DFT results

We ran r2SCAN on La₂CuSbS₆ [P2₁/c, No. 14] and found that its K0 is 72 GPa.

When ZnMnIn₂F₆ [Fm3̄m, No. 225] is calculated with r2SCAN+U, the K0 is 79 GPa.

We ran r2SCAN on BaRhAuP [P4/nmm, No. 129] and found that its K0 is 78 GPa.

We ran r2SCAN+U on barium ferrite [P6₃/mmc, No. 194] and found that its K0 is 182 GPa.

We ran r2SCAN on YbFeGe [C2/m, No. 12] and found that its K0 is 52 GPa.

When Sr2Al3Si [Pmm2] is calculated with r2SCAN, the K0 is 49 GPa.

When Hf₂Fe₉Al₈ [R3̄m, No. 166] is calculated with r2SCAN, the K0 is 125 GPa.

In experiments on LaFe4P12 (Im-3), the bulk modulus is 150 GPa (powder, high-pressure synchrotron XRD). When LaFe4P12 [Im-3] is calculated with r2SCAN, the K0 is 164 GPa.